Crystal & Space group & Case & lab value & Theory & Remark & Result \\
\hline
Ru-Ni compound Ru7Ni3 & Amm2 & +0.8% biaxial strain in the (100) plane & - & r2SCAN & - & calculated energy gap 0.0 eV \\
ordered Cd0.5Hg0.5S & P-4m2 & on the lattice of CdHgSe2 & - & r²SCANh & - & calculated minimum direct energy gap 0.966 eV \\
HfMoFe2Sb2 (hafnium molybdenum iron antimonide) & R3m & +1.5% biaxial strain in the (0001) plane & - & PBEsol & - & strain energy per atom 6.298 meV atom⁻¹; average in-plane stress (tensile positive) 3.978 GPa \\
cubic PbZrO3 & Pm-3m & - & PbZrO3 (Pbam): volume = 14.27 Å³/atom (100 K, diffraction) & SCAN & - & average volume per atom 14 Å³ per atom \\
CdAs (cadmium arsenide) & Pbca & +0.8% biaxial strain in the (001) plane & - & PBEsol & doubtful: the gap is so narrow that the bands may be crossed or inverted & calculated energy gap 0.1 eV \\
Hf-Cd compound Hf2Cd & I4/mmm & - & - & PET-OMAD-S (machine-learned potential) & - & E_f -0.1 eV/atom \\
As2IrCoO6 & P4mm & - & - & rev-vdW-DF2 & - & E_f -0.6 eV/atom \\
ilmenite-type NaNbO3 & - & - & - & PBE & doubtful & harmonic average of the effective mass of holes over crystal directions 2.770 m₀ \\
TaSe2 (tantalum selenide) & Pa-3 & - & - & LDA & - & E_f -0.4 eV/atom \\
ZnWO4 (zinc tungsten oxide) & C2/c & - & - & r2SCAN & - & calculated energy gap 3.4 eV \\
TiSn2SiO8 & P3m1 & - & - & PW91 & - & electron effective mass 0.69 m₀ \\
ordered GeS0.5Te0.5 & R3m & +1% biaxial strain in the (10-10) plane & - & PBEsol & - & average volume per atom 23 Å³ per atom \\
La-Cu-Ag compound La2Cu2Ag & P4/mbm & on the lattice of La2Cu2In & - & PBE & - & average nearest-neighbor distance ⟨d_NN⟩ 2.872 Å; mean bond length between the Ag site and its 12 nearest neighbours 3.401 Å \\
Si & Ia-3 & at 1.5 GPa & - & PBEsol & - & lowest q = 0 optical phonon frequency ν_opt (minus sign if imaginary) 143.6 cm-1 \\
W3VS7Se & P3m1 & -1.2% biaxial strain in the (0001) plane & - & LDA & - & mean density of states in a window of roughly ±0.4 eV centred on E_F 0.218 states/eV per atom; maximum spin magnetic moment on a single atom 0.000 μB \\
RuPtO4 (ruthenium platinum oxide) & Cmmm & - & - & vdW-DF & - & average volume per atom 11 Å³ per atom \\
BaSrHfZrO6 & F-43m & - & - & r2SCAN & - & E_f -3.7 eV/atom \\
KLiTa2O6 & R3 & - & - & PBEsol & - & average volume per atom 12 Å³ per atom \\
K2Br3 & R-3c & - & - & PBEsol & - & ρ_calc 3.050 g cm⁻³; average nearest-neighbor distance ⟨d_NN⟩ 3.191 Å; cell parameter a 8.697 Å; mean bond length between the K site and its 6 nearest neighbours 3.202 Å \\
Pd2Ni2GeSi3 & Pm & +1.5% biaxial strain in the (001) plane & - & PET-OMat-S (machine-learned potential) & - & average volume per atom 14 Å³ per atom \\
ZrTaW4N6 (zirconium tantalum tungsten nitride) & P3m1 & +1.5% biaxial strain in the (0001) plane & - & MACE-MPA-0 (machine-learned potential) & - & strain energy per atom 3.782 meV atom⁻¹; average in-plane stress (tensile positive) 3.846 GPa \\
SnSiGeO6 & P2 & - & - & HSE06@PBE & - & calculated energy gap 4.6 eV \\
Rb2HgF4 (rubidium mercury fluoride) & I4/mmm & at 0.5 GPa & - & r2SCAN & - & electron effective mass 0.62 m₀ \\
Ga3Li & Pm-3m & -2.4% biaxial strain in the (111) plane & - & LDA & - & mean density of states in a window of roughly ±0.2 eV centred on E_F 0.316 states/eV per atom; strain energy per atom 5.180 meV atom⁻¹; average in-plane stress (tensile positive) -2.635 GPa \\
ZrSiC2 & P63mc & - & - & PBE & doubtful: the cell is unstable against strain in DFT & single-crystal elastic constant C11 176.4 GPa; single-crystal elastic constant C12 181.6 GPa; single-crystal elastic constant C13 88.86 GPa; single-crystal elastic constant C33 341.8 GPa; single-crystal elastic constant C44 5.75 GPa \\
anti-K2NiF4-type Ca4As2O & - & - & - & PET-OMAD-S (machine-learned potential) & - & bulk modulus B_0 59 GPa \\
thiospinel CoNi2S4 & Fd-3m & -2% biaxial strain in the (100) plane & unstrained CoNi2S4 (spinel, Fd-3m): band gap = 0 eV (metallic, no gap) & LDA & - & calculated energy gap 0.0 eV \\
Ga2AlPAs2 & P3m1 & - & - & HSE06 & - & calculated energy gap 1.6 eV \\
HfPtSi2 (hafnium platinum silicide) & Pmn21 & -2.4% biaxial strain in the (001) plane & - & rev-vdW-DF2 & - & mean density of states in a window of roughly ±0.2 eV centred on E_F 0.306 states/eV per atom \\
WN (tungsten nitride) & P63/mmc & - & WN (phase not stated): Young's modulus = 390 GPa (single crystal) & PET-OMAD-S (machine-learned potential) & - & VRH shear modulus G 219.5 GPa; Young's modulus (Voigt–Reuss–Hill average) 551.6 GPa; ΔE relative to the WC-type structure -85.64 meV atom⁻¹; Hill-averaged Poisson ratio 0.256; polycrystalline P-wave velocity 6.382 km/s; isotropic aggregate V_S 3.652 km/s \\
L21 ScCu2In & - & - & - & r2SCAN & doubtful: it includes the strain energy of another functional's geometry & E_f -0.4 eV/atom \\
Be3TlNiF9 (beryllium thallium nickel fluoride) & P-6c2 & - & - & PBE+U & - & net spin moment 0.1 μB/atom \\